First-principles data

Within PBE+D3, Sr2CdP2 (Ibam, orthorhombic) is found to have a cell volume per atom of 26.9 Å³/atom.
HZO (P-4m2, tetragonal) (+1% [110] uniaxial strain) was studied in vdW-DF2, where its cell volume per atom equals 12.2 Å³/atom.
Within DFT (PBEsol), Ga4AlSb5 (I-4, tetragonal) is found to have a cell volume per atom of 28.7 Å³/atom.
Au2Zr2MnF14 (C2/m, monoclinic) was studied in PBE+U, where its cell volume per atom equals 15.9 Å³/atom.
Experiment gives unstrained NiSi2 (Fm-3m) a volume of 13.17 Å³/atom (diffraction). NiSi2 (Fm-3m) (+1% uniaxial strain along [111]) was studied in DFT-LDA, where its cell volume per atom equals 12.9 Å³/atom.
Within DFT (PBEsol), MgBi (P-6m2) is found to have a cell volume per atom of 26.7 Å³/atom.
HfTi3O8 (P2, monoclinic) was studied in DFT (PBEsol), where its cell volume per atom equals 10.6 Å³/atom.
CuBiO3 (R-3c, rhombohedral) was studied in DFT (PBE), where its cell volume per atom equals 13.7 Å³/atom.
TaW (P3m1) was studied in DFT (PBEsol), where its cell volume per atom equals 17.1 Å³/atom.
Experimentally, MnCO3 (R-3c) has a volume of 10.29 Å³/atom (295 K, diffraction). rhodochrosite (MnCO3) (R-3c) was studied in DFT (PBEsol), where its cell volume per atom equals 10.1 Å³/atom.
Within SevenNet-l3i5 (machine-learned potential), PbSnSSe (P4/mmm, tetragonal) is found to have a cell volume per atom of 27.5 Å³/atom.
Measurements on unstrained Ru (P63/mmc) find a volume of 13.55 Å³/atom (diffraction). Within DFT (r2SCAN), hcp Ru (P63/mmc) (+2.25% biaxial strain in the (10-10) plane) is found to have a cell volume per atom of 14.0 Å³/atom.
Within PET-OMAD-S (machine-learned potential), Cs2SrSnCl6 (P4/mmm, tetragonal) is found to have a cell volume per atom of 34.5 Å³/atom.
When ZrO2 (Pca21) is measured, the volume is 11.28 Å³/atom (diffraction). zirconium dioxide (Pca2_1, orthorhombic) was studied in DFT (PBEsol), where its cell volume per atom equals 11.2 Å³/atom.
PdAu2Bi (P3m1, trigonal) (external pressure of 8 GPa) was studied in DFT (r2SCAN), where its cell volume per atom equals 19.0 Å³/atom.
BaAlGa (P-6m2) was studied in PBEsol+D3(BJ), where its cell volume per atom equals 28.0 Å³/atom.